Simulation summary

MACE-MPA-0 (machine-learned potential) gives tetragonal Lu2Ge2O7 a K0 of 145 GPa. rVV10 gives C14F8S2 (P21/c) a K0 of 14 GPa. As measured, USb2 (tetragonal anti-Cu2Sb type, P4/nmm) has a bulk modulus of 68.7 GPa (300 K, powder X-ray diffraction in diamond anvil cell). MACE-MPA-0 (machine-learned potential) predicts that USb2 (Pnma) has a K0 of 74 GPa. MACE-MPA-0 (machine-learned potential) gives Pd4Mn5 (Immm) (remark: not the ground state) a K0 of 90 GPa. PET-OMat-S (machine-learned potential) predicts that NbTi4Mo5 (P4/mmm) has a K0 of 173 GPa. PET-OMat-S (machine-learned potential) predicts that Ru2SiGe (P21) has a K0 of 179 GPa. In the lab, Sb (R-3m) shows a bulk modulus of 38.3 GPa (298 K, isothermal). DFT (PBEsol) predicts that simple cubic Sb has a K0 of 63 GPa. r2SCAN meta-GGA predicts that tetragonal Pt2Si has a K0 of 228 GPa. MACE-MPA-0 (machine-learned potential) gives Mg4S2SeTe (P3m1) a K0 of 45 GPa. PET-OMAD-S (machine-learned potential) gives TiAu6In (C2/m) a K0 of 142 GPa. r2SCAN meta-GGA gives GdAu2Mg (Fm-3m) a K0 of 89 GPa. SevenNet-0+D3(BJ) (machine-learned potential) predicts that SnSc2Se2Te2 (P1) has a K0 of 39 GPa. MACE-MPA-0 (machine-learned potential) predicts that Sr4CaO5 (I4/m) has a K0 of 88 GPa. MACE-MPA-0 (machine-learned potential) predicts that pseudobrookite-type Sc2TiO5 has a K0 of 160 GPa. r2SCAN meta-GGA gives AuSnSb (P-43m) a K0 of 76 GPa. SevenNet-0 (machine-learned potential) gives Bi2VAlO6 (P4/mmm) a K0 of 174 GPa.